{"formula": "Al6NP5", "sg": "C222", "xc": "GGA-PBEsol", "harmonic mean of the directional hole effective masses [mₑ]": 0.660}
{"formula": "KGe2Br5", "sg": "I4/mcm", "case": "on the lattice of KSn2Br5", "xc": "GGA-PBEsol", "harmonic mean of the directional hole effective masses [mₑ]": 1.539}
{"formula": "In3AlGa2P6", "sg": "P31m", "case": "-2% biaxial strain in the (0001) plane", "xc": "optB86b-vdW", "harmonic mean of the directional hole effective masses [mₑ]": 0.259}
{"formula": "O6PbSrTi2", "sg": "P-6m2", "xc": "GGA-PBEsol", "harmonic mean of the directional hole effective masses [mₑ]": 2.360}
{"formula": "SrSc2SnO6", "sg": "R32", "xc": "r²SCAN", "harmonic mean of the directional hole effective masses [mₑ]": 1.632}
{"formula": "chalcopyrite GeP2Zn", "case": "uniaxial [001] strain of +1.5%", "measured": "unstrained GeP2Zn (chalcopyrite, I-42d): hole mass = 0.5 m_e", "xc": "optB88-vdW", "harmonic mean of the directional hole effective masses [mₑ]": 0.160}
{"formula": "AlAs3Ga2", "sg": "Imm2", "case": "uniaxial [010] strain of +1.6%", "xc": "GLLB-SC", "harmonic mean of the directional hole effective masses [mₑ]": 0.146}
{"formula": "NaNbO3", "sg": "R3c", "xc": "GGA-PBEsol", "remark": "doubtful", "harmonic mean of the directional hole effective masses [mₑ]": 3.330}
{"formula": "beta-As2Mg3", "sg": "P-3m1", "case": "+2% equibiaxial strain in (10-10), other strain components zero", "xc": "GGA-PBE", "harmonic mean of the directional hole effective masses [mₑ]": 0.156}
{"formula": "MoO9W2", "sg": "Cmmm", "case": "+2% equibiaxial strain in (010), other strain components zero", "xc": "GGA-PBE", "remark": "doubtful: the gap is so narrow that the bands may be inverted", "harmonic mean of the directional hole effective masses [mₑ]": 2.008}
{"formula": "AlInO3", "sg": "R3c", "case": "+4.5% equibiaxial strain in (0001), other strain components zero", "xc": "PBE+D3", "harmonic mean of the directional hole effective masses [mₑ]": 2.743}
{"formula": "beta-P2Zn", "measured": "hole mass = 4.27 m_e (along a, exciton reflectivity and transmission spectra)", "xc": "TASK", "harmonic mean of the directional hole effective masses [mₑ]": 0.375}
{"formula": "ZnCdSeTe", "sg": "Pmm2", "case": "+2% uniaxial strain along [010], other dimensions held", "xc": "PBE+D3(BJ)", "harmonic mean of the directional hole effective masses [mₑ]": 0.167}
{"formula": "GeSi14Sn", "sg": "P-42m", "xc": "WC", "remark": "doubtful: the gap is so narrow that the bands may be inverted", "harmonic mean of the directional hole effective masses [mₑ]": 0.224}
{"formula": "BN", "sg": "P-6m2", "xc": "rev-vdW-DF2", "remark": "doubtful", "harmonic mean of the directional hole effective masses [mₑ]": 0.932}
{"formula": "BaCClNTe", "sg": "P2_1/m", "xc": "GGA-PBEsol", "remark": "doubtful", "harmonic mean of the directional hole effective masses [mₑ]": 1.608}